| compound | symmetry | system | method | remark | volume [Å³ per atom] | experimental value |
|---|---|---|---|---|---|---|
| PtVSi | P63/mmc | - | CHGNet 0.3.0 (machine-learned potential) | - | 14 | - |
| TlSbO3 | R-3 | - | PET-OMAD-S (machine-learned potential) | doubtful: it relaxed to a cell whose proportions differ from the given one's by over 8% | 22 | TlSbO3 (P6322): volume = 17.40 Å³/atom (diffraction) |
| WSiC2 | R3m | - | MACE-MPA-0 (machine-learned potential) | - | 11 | - |
| HfMoSe4 | P-6m2 | at 6 GPa | rev-vdW-DF2 | - | 20 | - |
| W5S6Se4 | Cm | - | PBE+D3(BJ) | - | 18 | - |
| hcp Re | - | - | GGA-PBEsol | - | 15 | volume = 14.71 Å³/atom (diffraction) |
| Co3Fe | C2/m | - | GGA-PBE | - | 11 | - |
| Sn2Ge5Si5 | P1 | - | PW91 | - | 25 | - |
| B1 NbC | - | - | GGA-PBE | - | 11 | volume = 11.16 Å³/atom (diffraction) |
| Cs2AgInCl6 double perovskite | - | - | PET-MAD-S 1.6+D3(BJ) (machine-learned potential) | - | 29 | volume = 28.68 Å³/atom (213 K, diffraction) |
| HfZr4O10 | I4/m | +1% biaxial strain in the (100) plane | GGA-PBE | - | 11 | - |
| NbTiSi4 | F222 | - | GGA-PBE | - | 14 | - |
| MnSbSe2I | C2/m | spins alternating (001) planes | r²SCAN | - | 28 | MnSbSe2I (C2/m): volume = 27.15 Å³/atom (153 K, diffraction) |
| Pd8In3Bi | P-6m2 | - | MACE-MPA-0 (machine-learned potential) | - | 18 | - |
| AlBN2 | Cm | at 12 GPa | rev-vdW-DF2 | - | 9 | - |
| InGaPSb | P3m1 | at 6 GPa | PET-OMAD-S+D3(BJ) (machine-learned potential) | - | 24 | - |
| Hf5SiN8 | R-3m | at 10 GPa | GGA-PBEsol | - | 12 | - |
| CoNiSi4 | I41/amd | -1.6% uniaxial strain along [110] | MACE-MPA-0 (machine-learned potential) | - | 13 | - |
| Cs3BrI2 | P4/mmm | +1.5% biaxial strain in the (001) plane | LDA | - | 42 | - |
| Ge2InSbTe5 | R3m | - | LDA | - | 29 | - |
| CaMgAsBr | Pmm2 | at 3 GPa | LDA | - | 22 | - |
| Si3GeO8 | C2/m | - | MACE-MPA-0 (machine-learned potential) | - | 8 | - |
| CuMn2AsSe4 | Cm | - | MACE-MPA-0+D3(BJ) (machine-learned potential) | - | 23 | - |
| CdHgS2 | P-4m2 | - | Stillinger-Weber (force field) | - | 25 | - |